* SnTi2 (P6_3/mmc): DFT (r2SCAN) volume per atom 18.1 Å³/atom [measured: volume 17.81 Å³/atom (diffraction)]
* Al8Cu (I4/mmm): DFT (r2SCAN) volume per atom 15.4 Å³/atom
* PbGeSi (P-3m1), -1.2% biaxial strain in the (0001) plane: PET-MAD-S 1.6 (machine-learned potential) volume per atom 26.1 Å³/atom
* CuTi3 (Pm-3m), +1% biaxial strain in the (110) plane: SevenNet-0 (machine-learned potential) volume per atom 15.8 Å³/atom [measured: unstrained CuTi3 (P4/mmm): volume 15.53 Å³/atom (diffraction)]
* Al2BN2P (P3m1): MACE-MPA-0 (machine-learned potential) volume per atom 11.4 Å³/atom
* NiSi2P3 (Imm2): DFT (r2SCAN) volume per atom 17.1 Å³/atom
* Ga3Cr7 (C2/m): DFT (r2SCAN) (remark: doubtful) volume per atom 14.1 Å³/atom
* CoIr9Ru2 (P4/mmm), -1% biaxial strain in the (100) plane: SevenNet-l3i5 (machine-learned potential) volume per atom 14.1 Å³/atom
* TaS2H (R3m): HSE06+D3(BJ) volume per atom 14.1 Å³/atom
* Hg6Cd2S5Se3 (P3m1): PET-OMat-S+D3(BJ) (machine-learned potential) volume per atom 27.1 Å³/atom
* PbCd2ZnSe4 (Cm), -0.8% biaxial strain in the (010) plane: DFT (PBEsol) volume per atom 28.0 Å³/atom
* Al3Cu2Pt (P-3m1): optB86b-vdW volume per atom 13.6 Å³/atom
* TaTi (P4/nmm): DFT (PBEsol) volume per atom 17.1 Å³/atom
* TaMo3Se8 (P-3m1): r²SCAN+rVV10 volume per atom 21.0 Å³/atom
* RhAuRb2F6 (Fm-3m): DFT (PBEsol) volume per atom 16.4 Å³/atom
* AlZn4Sc5 (P4/mmm): DFT (PBEsol) volume per atom 18.2 Å³/atom